At the PBEsol level, SnBi3 (space group R-3m) (remark: without LO-TO splitting) shows a maximum zone-center phonon frequency (no LO-TO splitting) of 85 cm^-1.
At the r²SCAN level, BaSrCdMoO6 (space group F-43m) (remark: without LO-TO splitting) shows a maximum zone-center phonon frequency (no LO-TO splitting) of 832 cm^-1.
According to r²SCAN, spinel MgV2O4 (space group Fd-3m) (+1.6% uniaxial deformation along [001], cell otherwise fixed) (remark: not the ground state; without LO-TO splitting) has a maximum zone-center phonon frequency (no LO-TO splitting) of 670 cm^-1.
At the r²SCAN level, VIrCo (space group P63/mmc) ((0001)-plane biaxial strain: +1.5%) (remark: without LO-TO splitting) shows a maximum zone-center phonon frequency (no LO-TO splitting) of 277 cm^-1.
At the r²SCAN+D3(BJ) level, TaPt2S3Se3 (space group P3m1) (-0.8% [1-100] uniaxial strain) (remark: without LO-TO splitting) shows a maximum zone-center phonon frequency (no LO-TO splitting) of 341 cm^-1.
At the HSE06 level, La2Zn2AsSbO2 (space group P4mm) (+2.4% biaxial strain parallel to (001), zero out-of-plane strain) (remark: without LO-TO splitting) shows a maximum zone-center phonon frequency (no LO-TO splitting) of 392 cm^-1.
According to PBEsol, CaNa2SiSTe3 (space group Cm) (on the lattice of CaAg2SiSTe3) (remark: without LO-TO splitting) has a maximum zone-center phonon frequency (no LO-TO splitting) of 497 cm^-1.
According to SevenNet-l3i5 (machine-learned potential), Zn6TiO8 (space group Fm-3m) (remark: without LO-TO splitting) has a maximum zone-center phonon frequency (no LO-TO splitting) of 587 cm^-1.
At the PBEsol level, HgZnS2 (space group Pna21) (remark: without LO-TO splitting) shows a maximum zone-center phonon frequency (no LO-TO splitting) of 322 cm^-1.
At the PET-OMAD-S (machine-learned potential) level, CdHg2ZnS4 (space group I-42m) (remark: without LO-TO splitting) shows a maximum zone-center phonon frequency (no LO-TO splitting) of 297 cm^-1.
According to PET-OMAD-S (machine-learned potential), SnPbGe3Si3 (space group Pm) (+2% biaxial strain parallel to (001), zero out-of-plane strain) (remark: without LO-TO splitting) has a maximum zone-center phonon frequency (no LO-TO splitting) of 361 cm^-1.
At the PBEsol level, SiO2 (space group I-4) (remark: without LO-TO splitting) shows a maximum zone-center phonon frequency (no LO-TO splitting) of 1162 cm^-1. In the lab, SiO2 (rutile (stishovite), P42/mnm) shows a highest zone-centre phonon of 967 cm⁻¹ (Raman scattering).
According to MACE-MPA-0 (machine-learned potential), Sn4MgS5 (space group R-3m) (lattice fixed to that of Pb4MgS5) (remark: without LO-TO splitting) has a maximum zone-center phonon frequency (no LO-TO splitting) of 253 cm^-1.
At the r²SCAN level, Ca2SeH2 (space group I4/mmm) (remark: without LO-TO splitting) shows a maximum zone-center phonon frequency (no LO-TO splitting) of 1044 cm^-1.
According to PET-OMat-S+D3(BJ) (machine-learned potential), LiNbO2 (space group P63/mmc) (+1% biaxial strain in the (10-10) plane) (remark: without LO-TO splitting) has a maximum zone-center phonon frequency (no LO-TO splitting) of 692 cm^-1.
According to SevenNet-l3i5+D3(BJ) (machine-learned potential), As2Se3 (space group P-3m1) ((0001)-plane biaxial strain: +0.8%) (remark: without LO-TO splitting) has a maximum zone-center phonon frequency (no LO-TO splitting) of 265 cm^-1.